First-principles data

Q: What does r2SCAN+rVV10 give for BaLaMnNbO6 (space group P1, #1) (remark: not the ground state)?
A: The max. atomic spin moment m_s is 4.281 μ_B.

Task: estimate the LDA result for a two-dimensional crystal of MnGeCl4 (space group C2/m, #12) (layer count 2).
Answer: max. atomic spin moment m_s 4.309 μ_B

Q: What does HISS give for the (100) surface plane of SrCrMn2F8 (space group Cmmm, #65) (10.5 Å thick film) (remark: not the ground state)?
A: The max. atomic spin moment m_s is 4.496 μ_B.

Task: estimate the r2SCAN result for the (001) surface plane of MoSn2O6 (space group P42/mnm, #136) (9.7 Å thick film) (remark: doubtful).
Answer: max. atomic spin moment m_s 0.000 μ_B

Q: What does optB86b-vdW give for Br at the O position (site 2 of 5) in Li4MoO5 (space group P-1, #2) (on 1 of 20 sublattice sites) (remark: doubtful: differences from other cells or methods may come from unequal k-meshes, smearings or other settings)?
A: The max. atomic spin moment m_s is 0.749 μ_B.

Q: What does r2SCAN give for the (100) surface plane of perovskite YRuO3 (5.8 Å thick film)?
A: The max. atomic spin moment m_s is 0.635 μ_B.

Task: estimate the r2SCAN0 result for Bi substituting for Ca in SrCa2As2 (space group P-3m1) (1 in 12).
Answer: max. atomic spin moment m_s 0.212 μ_B

Q: What does WC give for the (001) surface plane of MnTiF6 (space group Fm-3m, #225) (15.8 Å thick film)?
A: The max. atomic spin moment m_s is 4.449 μ_B.

Task: estimate the WC result for wolframite-type NiWO4 (remark: not the ground state).
Answer: max. atomic spin moment m_s 1.555 μ_B
In experiments on it, the ordered moment is 2.25 μB (single crystal, for Ni, single-crystal neutron diffraction).

Q: What does r2SCAN give for VCl3 (space group P-31m, #162)?
A: The max. atomic spin moment m_s is 1.815 μ_B.

Q: What does r2SCAN+rVV10 give for Mn substituting for Ru in RuI3 (space group P63/mcm) (1 in 6)?
A: The max. atomic spin moment m_s is 4.242 μ_B.

Q: What does HISS give for the (010) surface plane of Mn2TiSe4 (space group Cm, #8) (5.2 Å thick film) (remark: doubtful: the cells may be in different spin or electronic states, so their differences needn't come from the stated change)?
A: The max. atomic spin moment m_s is 4.526 μ_B.